Computed values

Formula; Symmetry; Case; Theory; Remark; Result; observed
GeSi11; C222; Ga substituting for Ge, 1 in 4; HSE06; -; "theoretical largest gap near EF 1.008 eV; theoretical ε(lowest unoccupied) − ε(highest occupied) 0.000 eV"; -
Al2MgSe4; -; ultrathin sheet; HISS; -; "theoretical largest gap near EF 2.704 eV; theoretical ε(lowest unoccupied) − ε(highest occupied) 2.704 eV"; -
W2NbVO10; P4mm, tetragonal; neutral missing O atom (Va_O) (next to 1 Nb and 1 W), 28 atoms per supercell; HSE06; -; "theoretical largest gap near EF 1.333 eV; theoretical ε(lowest unoccupied) − ε(highest occupied) 0.740 eV; total magnetization of the cell 2 μ_B; maximum local spin moment 0.754 μ_B"; -
PtRb2Br2I4; I4/mmm, tetragonal; -; HSE06; -; "theoretical largest gap near EF 1.227 eV; theoretical ε(lowest unoccupied) − ε(highest occupied) 1.227 eV"; -
Li4SeO5; C2/c; -; SCAN; -; "theoretical largest gap near EF 3.240 eV; theoretical ε(lowest unoccupied) − ε(highest occupied) 3.240 eV"; -
HfTi2Pt4Sb4; I-42m; Ta substituting for Ti, 1 in 8; HSE06; doubtful; "theoretical largest gap near EF 0.622 eV; theoretical ε(lowest unoccupied) − ε(highest occupied) 0.622 eV; total magnetization of the cell 1 μ_B; maximum local spin moment 0.885 μ_B"; -
ordered GaSe0.75S0.25; Pmn21, orthorhombic; neutral missing Ga atom (v_Ga) (site 4 of 4), 32 atoms per supercell; DD-PBE0; doubtful; "theoretical largest gap near EF 0.877 eV; total magnetization of the cell 0.500 μ_B; maximum local spin moment 0.072 μ_B"; -
scheelite-type barium molybdate; -; -; r²SCAN; -; "theoretical largest gap near EF 4.508 eV; theoretical ε(lowest unoccupied) − ε(highest occupied) 4.508 eV"; optical gap = 4.3 eV (scheelite, powder, solid-state synthesis at 900 C, crystallite size 154 nm, UV-Vis absorption)
CoSr2Ge2O7; P-421m, tetragonal; -; RS-DDH; -; "theoretical largest gap near EF 4.371 eV; theoretical ε(lowest unoccupied) − ε(highest occupied) 4.371 eV; maximum local spin moment 2.607 μ_B"; ordered moment = 2.81 μB (for Co, 2.5 K, neutron powder diffraction)
LiCaSb; Pnma; neutral Li vacancy, 24-atom cell; HSE06; -; "theoretical largest gap near EF 1.053 eV; theoretical ε(lowest unoccupied) − ε(highest occupied) 0.000 eV"; -
Zn2MgS2Se; P3m1, trigonal; neutral missing Mg atom (v_Mg) (next to 4 S), 48 atoms per supercell; r²SCAN; doubtful: the moment doesn't fit the electron count, so bands are partly filled on this k-mesh; "theoretical largest gap near EF 2.333 eV; theoretical ε(lowest unoccupied) − ε(highest occupied) 0.000 eV"; -
ordered BiSbS0.5Te2.5; -; neutral missing Te atom (v_Te) (site 3 of 5) in a sheet, 20 atoms per supercell; r²SCAN; -; "theoretical largest gap near EF 0.539 eV; theoretical ε(lowest unoccupied) − ε(highest occupied) 0.539 eV"; -
ordered Mg0.25Zn0.75S0.5Se0.5; R3m, rhombohedral; neutral Mg-on-Zn antisite defect (Mg_Zn) (next to 4 S), 32 atoms per supercell; HSE06; -; "theoretical largest gap near EF 2.747 eV; theoretical ε(lowest unoccupied) − ε(highest occupied) 2.747 eV"; -
ordered HfS0.75Se1.25; Pm, monoclinic; neutral missing Hf atom (v_Hf) (site 1 of 4), 24 atoms per supercell; HSE06+D3(BJ); doubtful: the cell, or its vacuum, may be too small for this result; "theoretical largest gap near EF 0.980 eV; theoretical ε(lowest unoccupied) − ε(highest occupied) 0.311 eV"; -
SnPbS2; P1, triclinic; -; HSE06; doubtful: this method may have relaxed the cell to another structure than the given one; "theoretical largest gap near EF 0.465 eV; theoretical ε(lowest unoccupied) − ε(highest occupied) 0.465 eV"; SnPbS2 (Pnma): optical gap = 1.05 eV
ordered AlP0.4As0.2Sb0.4; Imm2, orthorhombic; neutral As-on-Sb antisite defect (As_Sb), 70 atoms per supercell; HSE06; -; "theoretical largest gap near EF 1.372 eV; theoretical ε(lowest unoccupied) − ε(highest occupied) 1.372 eV"; -
Cs4HBr3; Cmmm, orthorhombic; Te substitutional on Br (Te_Br) (site 1 of 2), 8.33% Te doping; SOGGA; -; "theoretical largest gap near EF 2.861 eV; theoretical ε(lowest unoccupied) − ε(highest occupied) 0.000 eV"; -
strontium orthostannate (Sr2SnO4); P42/ncm, tetragonal; -; HISS; -; "theoretical largest gap near EF 5.824 eV; theoretical ε(lowest unoccupied) − ε(highest occupied) 5.824 eV"; Sr2SnO4 (Cmce): optical gap = 4.6 eV (roughly, at an unstated temperature, by optical absorption)
ordered In0.4Ga0.6P; I-4m2, tetragonal; neutral missing Ga atom (v_Ga) (site 2 of 2), 30 atoms per supercell; DD-r²SCANH; -; "theoretical largest gap near EF 0.821 eV; theoretical ε(lowest unoccupied) − ε(highest occupied) 0.386 eV; total magnetization of the cell 3 μ_B; maximum local spin moment 0.288 μ_B"; "In0.4Ga0.6P (alloy, F-43m): band gap = 1.85 eV (approximate; 30-35 nm film made by In ion implantation of GaP(111) and annealing)"
Sb2SeTe2; P-1; -; HSE06+D3(BJ); -; "theoretical largest gap near EF 0.340 eV; theoretical ε(lowest unoccupied) − ε(highest occupied) 0.340 eV"; Sb2SeTe2 (alloy, R-3m): band gap = 0.42 eV (98 K, FTIR)
ordered YSc2.5In0.5N4; R3m, rhombohedral; P substitutional on N (P_N) (site 3 of 8), 1-in-24 replacement; DD-RSH-CAM; -; "theoretical largest gap near EF 0.849 eV; theoretical ε(lowest unoccupied) − ε(highest occupied) 0.849 eV"; -
ordered GeSe0.25Te0.75; Cm, monoclinic; Br substitutional on Se (Br_Se), 1-in-4 replacement; rSCAN; -; "theoretical largest gap near EF 0.594 eV; theoretical ε(lowest unoccupied) − ε(highest occupied) 0.000 eV"; -
AgScSrSeTe2; Cmcm, orthorhombic; -; BLYP; -; "theoretical largest gap near EF 0.787 eV; theoretical ε(lowest unoccupied) − ε(highest occupied) 0.787 eV"; -
GeAs2Te4; R-3m, rhombohedral; Cl substitutional on Te (Cl_Te) (6-fold site), 1-in-16 replacement; rVV10; -; "theoretical largest gap near EF 0.268 eV; theoretical ε(lowest unoccupied) − ε(highest occupied) 0.000 eV"; -